First-principles data

compound	symmetry	case	method	result	lab value
Pb₄STe₃	P4/mmm	-	GLLB-SC	theoretical direct band gap 0.724 eV	-
Al₃Ga₅Se₅Te₃	P3m1	at 1 GPa	evGW0@r2SCAN	theoretical direct band gap 1.817 eV	-
CH4N2Se	Pmc21	-	DD-r2SCANH	theoretical direct band gap 5.542 eV	-
chalcopyrite copper gallium selenide	-	-1.6% biaxial strain in the (110) plane	PBEsol	theoretical direct band gap 0.184 eV	unstrained CuGaSe2 (I-42d): band gap 1.63 eV
wurtzite zinc telluride	P6₃mc	-	LDA (VWN)	theoretical direct band gap 0.952 eV	ZnTe (P63mc): band gap 2.3 eV (nanostructure, micro-photoluminescence of single nanowires at room temperature)
Cd₂Pb₄SSe₄Te	C2	+1.6% biaxial strain in the (100) plane	r²SCAN	theoretical direct band gap 0.930 eV	-
Cd3Zn4SSe6	Cm	-0.75% uniaxial strain along [010]	BLYP	theoretical direct band gap 0.938 eV	-
Hf₅S₄Se₆	C2/m	-	r2SCAN0	theoretical direct band gap 2.361 eV	-
C₂₈H₁₂F₄N₄O₂S₂	P1̄	at 2 GPa	LDA	theoretical direct band gap 0.285 eV	-
Al5Sb3Te3	Pmm2	+0.5% biaxial strain in the (001) plane	WC	theoretical direct band gap 0.744 eV	-
AlHf₂KO₆	Amm2	-	r2SCAN+rVV10	theoretical direct band gap 3.533 eV	-
Ba₃F₂Sn	Cmcm	at 1 GPa	GW (G0W0@PBEsol)	theoretical direct band gap 1.437 eV; median photon energy of the optical transitions 2.669 eV	-
TeO3	R-3c	-1.6% uniaxial strain along [0001]	LDA	theoretical direct band gap 1.598 eV	-
Zn3Ga2Se6	R3	+2% biaxial strain in the (10-10) plane, other dimensions held	HSE06	theoretical direct band gap 2.143 eV	-
C₁₄H₁₈Cu₂Cl₄N₂	C2/m	on the lattice of C14H18Au2Cl4N2	r2SCAN+D3(BJ)	theoretical direct band gap 0.159 eV	-
C₁₈H₁₂N₂O₂	C2	-	LDA	theoretical direct band gap 2.878 eV	-